Within r²SCAN, HgRb2SiSe4 (I-42m, No. 121) is found to have a ΔE_f of -0.91 eV/atom.
A (11-21) slab of beta-niobium subnitride was studied in r²SCAN, where its work function equals 4.08 eV.
A (201) slab of TiGeTe6 (C2/m, No. 12) was studied in r²SCAN+rVV10, where its surface energy σ equals 0.22 J/m^2.
Th4SbTe3 (P4/mmm) was studied in r²SCAN, where its ΔE_f equals -1.18 eV/atom.
Within r²SCAN+rVV10, chalcopyrite zinc germanium diarsenide is found to have an elongation of the Wulff polyhedron of 1.02, a Wulff shape flatness of 1, a Wulff area ratio A_{hkl}/A_total for the dominant form of 26 %, an average surface energy of the equilibrium crystal shape of 0.89 J/m^2, a formation energy of a 5 nm nanoparticle of -0.061 eV/atom and a particle sphericity from the Wulff construction of 0.96.
Ba4NaSb3O12 (Im-3m, No. 229) was studied in HSE06, where its calculated energy gap including spin-orbit interaction equals 3.58 eV.
SnGeS3 (P21/c) was studied in r²SCAN+rVV10, where its total magnetic moment per atom equals 0.00 μB/atom.
A (230) slab of ordered Cd0.75Zn0.25O (Pmn2_1, No. 31) was studied in r²SCAN, where its surface energy σ equals 0.98 J/m^2.
SnAu4 (C2/m, No. 12) was studied in r²SCAN+rVV10, where its bulk elastic modulus equals 131 GPa.
A (001) slab of RhTaSi (Pnma, No. 62) was studied in r²SCAN+rVV10, where its surface energy σ equals 3.14 J/m^2.
Within r²SCAN, SrNi3Ge2 (P63/mmc) is found to have a total magnetic moment per atom of 0.00 μB/atom.
Within a hybrid's calculation of manganese's light (HSE06 ΔSCF on r²SCAN+U's structure, scaled to measurement), ordered MgSe0.2S0.8 (I4/mmm, No. 139) is found to have a Mn²⁺ emission energy of 1.872 eV.
ZrLi2TeO6 (R3, No. 146) was studied in HSE06, where its calculated minimum direct energy gap equals 5.27 eV.
Within r²SCAN, a (10-14) slab of Cu3IrLa2 (R-3m, No. 166) is found to have a surface energy σ of 0.96 J/m^2.
Within PBEsol, FeMn2Si (F-43m, No. 216) is found to have an atomic volume of 10.5 Å3/atom.
Within PBEsol, Ti2HfN3 (Immm, No. 71) is found to have a bulk elastic modulus of 286 GPa.
Within r²SCAN, Sc2TiIr5B2 (P4/mbm) is found to have an elongation of the Wulff polyhedron of 1, a Wulff shape flatness of 1.131, a Wulff area ratio A_{hkl}/A_total for the dominant form of 45 %, an average surface energy of the equilibrium crystal shape of 2.42 J/m^2, a formation energy of a 5 nm nanoparticle of -0.717 eV/atom and a particle sphericity from the Wulff construction of 0.96.
Within r²SCAN, FeTc2Si (Fm-3m, No. 225) is found to have a mean formation energy of a set of vacancies of 1.83 eV.
Fe3Si2O8 (P21/c) was studied in r²SCANh, where its atomic volume equals 10.9 Å3/atom.
Ta3Li2N5 (C2/m, No. 12) was studied in PBEsol, where its ΔE_f equals -1.25 eV/atom.
Ti3SbH (Pm-3m, No. 221) was studied in r²SCAN, where its atomic volume equals 14.3 Å3/atom.
CuAg2AsS4 (I-4, No. 82) was studied in r²SCAN, where its atomic volume equals 21.0 Å3/atom.
CaGa4 (I4/mmm) was studied in r²SCAN, where its atomic volume equals 19.8 Å3/atom.
A (111) slab of AlNi2Sc (Fm-3m, No. 225) (ISPIN = 1) was studied in PBEsol, where its surface energy σ equals 1.93 J/m^2.